First-principles data

Formula, Space group, Case, measured, Functional, Remark, Result
6H-SiC, -, -, "band gap 2.9 eV (6H, 300 K, indirect)", WC, -, computed band gap 1.94 eV
Rb2Ag2ThS4, C2/m, -, -, DFT-PBEsol, -, lowest optical phonon at the zone centre (negative if imaginary) 53.57 cm⁻¹; mean electronic relative permittivity 5.600; long-wavelength refractive index (mean over directions) 2.366
CoPt8, I4/mmm, "(001) biaxial strain, ε = +0.75%", -, MEAM (force field), without LO-TO splitting, highest zone-center phonon frequency 181 cm⁻¹
CsRbZnTe, F-43m, -, -, revM11, -, computed band gap 6.60 eV
Sr3OS2, P-3m1, -, -, DFT-r2SCAN, -, formation energy -2.55 eV per atom
Pt2ZnAl, P4/mmm, -, -, DFT-PBEsol, -, resistivity at 300 K 5.5 μΩ cm
NbIrNiZn, I-4m2, -, -, DFT-r2SCAN, -, density 12.21 g/cm³; mean distance to the nearest neighbour 2.674 Å; lattice constant a 3.900 Å; lattice constant c 7.317 Å; mean distance from the Nb site to its 12 nearest neighbours 2.702 Å
Hf2Zr3TiN6, P-62m, -, -, SCAN, -, density of states within about 0.4 eV of the Fermi level 0.290 states/eV per atom
Pb2MnTeO6, Fm-3m, -, -, HSE12, not the ground state, volume 13.2 Å³ per atom
Hf2AuNi, Amm2, -, -, SevenNet-0 (machine-learned potential), without LO-TO splitting, highest zone-center phonon frequency 175 cm⁻¹
Rb2SrCd2S4, C2/m, -, -, DFT-r2SCAN, -, mean distance from Rb to its 14 nearest neighbours 3.804 Å
Mg2PtSi, P6_3/mmc, -, volume 16.73 Å³/atom (diffraction), SevenNet-0 (machine-learned potential), -, volume 17.3 Å³ per atom
Zn2SCl2, P-3m1, -, -, DFT (LDA), -, mean electron effective mass 0.34 electron masses
AuBiS2, R-3m, -, -, PET-OMat-S (machine-learned potential), without LO-TO splitting, highest zone-center phonon frequency 374 cm⁻¹
tetragonal PbTiO3, P4mm, -, "C44 69 GPa (tetragonal), Poisson's ratio 0.2 (perovskite, ceramic, approximate), Debye temperature 337 K (polycrystal, calorimetric, specific heat)", PET-OMAD-S (machine-learned potential), -, elastic constant C44 54.05 GPa; Poisson's ratio (Hill average) 0.262; longitudinal speed of sound in a polycrystal 4.080 km/s; transverse speed of sound in a polycrystal 2.318 km/s; elastic Debye temperature 329.3 K
RbLi5O6, Imm2, -, -, vdW-DF2, -, volume 12.1 Å³ per atom